First-principles data

r2SCAN meta-GGA gives Li2IrGa in F-43m (remark: without LO-TO splitting) a highest optical phonon frequency at Γ of 442 cm^-1.

r2SCAN+rVV10 predicts that CoPbH3 in Cmcm (remark: without LO-TO splitting) has a highest optical phonon frequency at Γ of 2336 cm^-1.

PET-OMat-S (machine-learned potential) gives Ru2GeSi in P2_1 (uniaxial strain ∥ [010]: -1.5%) (remark: without LO-TO splitting) a highest optical phonon frequency at Γ of 412 cm^-1.

DFT (PBEsol) gives GaAl2P3 in I-4m2 (+2% biaxial strain in the (100) plane, other dimensions held) (remark: without LO-TO splitting) a highest optical phonon frequency at Γ of 432 cm^-1.

SevenNet-l3i5 (machine-learned potential) gives KYIrO4 in I4mm (remark: without LO-TO splitting) a highest optical phonon frequency at Γ of 635 cm^-1.

DFT (PBEsol) gives wurtzite BeTe in P63mc (+1.5% uniaxial strain along [11-20]) (remark: without LO-TO splitting) a highest optical phonon frequency at Γ of 507 cm^-1. As measured, BeTe (F-43m) has a highest zone-centre phonon of 461 cm⁻¹ (film, Raman scattering).

r2SCAN meta-GGA gives alpha-NiS in P63/mmc (remark: without LO-TO splitting) a highest optical phonon frequency at Γ of 295 cm^-1. In the lab, NiS (R3m) shows a highest zone-centre phonon of 370 cm⁻¹ (Raman).

PET-MAD-S 1.6 (machine-learned potential) predicts that antiperovskite La3AlN in Pm-3m (at 1 GPa) (remark: without LO-TO splitting) has a highest optical phonon frequency at Γ of 267 cm^-1.

PET-OMAD-S (machine-learned potential) gives InBC in P6_3/mmc (remark: without LO-TO splitting) a highest optical phonon frequency at Γ of 972 cm^-1.

DFT (PBE) predicts that YSc2InN4 in P2/m (uniaxial strain ∥ [001]: +1%) (remark: without LO-TO splitting) has a highest optical phonon frequency at Γ of 591 cm^-1.

DFT (PBE) predicts that zincblende SnGe (remark: without LO-TO splitting) has a highest optical phonon frequency at Γ of 219 cm^-1.

SevenNet-l3i5 (machine-learned potential) predicts that HfSn2TiO8 in C2/m (remark: without LO-TO splitting) has a highest optical phonon frequency at Γ of 734 cm^-1.

DFT (PBE) gives vacancy-ordered double perovskite Rb2MoCl6 (remark: without LO-TO splitting) a highest optical phonon frequency at Γ of 318 cm^-1.

DFT (PBEsol) predicts that TlGaPAs in Pmm2 (remark: without LO-TO splitting) has a highest optical phonon frequency at Γ of 311 cm^-1.

PET-MAD-S 1.6 (machine-learned potential) predicts that Al4P3N in P-43m (remark: without LO-TO splitting) has a highest optical phonon frequency at Γ of 521 cm^-1.

DFT (PBE) predicts that HfN in P63/mmc (+3.6% uniaxial strain along [0001]) (remark: without LO-TO splitting) has a highest optical phonon frequency at Γ of 582 cm^-1.

SevenNet-0+D3(BJ) (machine-learned potential) gives Ga4TeSe3 in P3m1 (uniaxial strain ∥ [0001]: -0.5%) (remark: without LO-TO splitting) a highest optical phonon frequency at Γ of 282 cm^-1.

GFN1-xTB (tight binding) gives HfTi4N5 in R-3m (remark: without LO-TO splitting) a highest optical phonon frequency at Γ of 473 cm^-1.

rVV10 predicts that GaAsP2S6 in R3 (on the lattice of GaAsP2Se6) (remark: without LO-TO splitting) has a highest optical phonon frequency at Γ of 507 cm^-1.

DFT (PBE) predicts that lead metaantimonate in P-31m (under an applied pressure of 1.5 GPa) (remark: without LO-TO splitting) has a highest optical phonon frequency at Γ of 628 cm^-1.

DFT (PBE) predicts that ScAl3N4 in Pm-3m (at 8 GPa) (remark: without LO-TO splitting) has a highest optical phonon frequency at Γ of 721 cm^-1.

r2SCAN meta-GGA predicts that elemental ruthenium ((11-20) in-plane biaxial strain of -3.6%, no out-of-plane cell relaxation) (remark: without LO-TO splitting) has a highest optical phonon frequency at Γ of 332 cm^-1.

DFT (PBEsol) predicts that AlInGa2O6 in P-3m1 (remark: without LO-TO splitting) has a highest optical phonon frequency at Γ of 676 cm^-1.

SevenNet-0+D3(BJ) (machine-learned potential) gives LiLa4AgO8 in Cmmm (remark: without LO-TO splitting) a highest optical phonon frequency at Γ of 663 cm^-1.

PET-MAD-S 1.6 (machine-learned potential) predicts that WTeO6 in P4/mbm (remark: without LO-TO splitting) has a highest optical phonon frequency at Γ of 1022 cm^-1.

LCBOP (force field) predicts that a two-dimensional structure of carbon (strained +1.2% along both in-plane axes) (remark: without LO-TO splitting) has a highest optical phonon frequency at Γ of 1434 cm^-1.

DFT (PBE) predicts that dilithium oxide in Pn-3m (remark: without LO-TO splitting) has a highest optical phonon frequency at Γ of 724 cm^-1. Experiment gives Li2O (antifluorite, Fm-3m) a highest zone-centre phonon of 520 cm⁻¹ (powder, Raman spectroscopy).

DFT (PBEsol) predicts that gamma-TiAl in P4/mmm (+2.4% biaxial strain in the (100) plane, other dimensions held) (remark: without LO-TO splitting) has a highest optical phonon frequency at Γ of 277 cm^-1.

DFT (PBEsol) gives RbAuTe2 in P63/mmc (remark: without LO-TO splitting) a highest optical phonon frequency at Γ of 129 cm^-1.

DFT (PBE) gives L10 FeNi in P4/mmm (remark: without LO-TO splitting) a highest optical phonon frequency at Γ of 295 cm^-1.

DFT (PBE) predicts that CuPt-ordered InGaAs2 (remark: without LO-TO splitting) has a highest optical phonon frequency at Γ of 235 cm^-1.

DFT (PBEsol) predicts that MgCdSSe in Pmm2 (-1% biaxial strain in the (001) plane) (remark: without LO-TO splitting) has a highest optical phonon frequency at Γ of 333 cm^-1.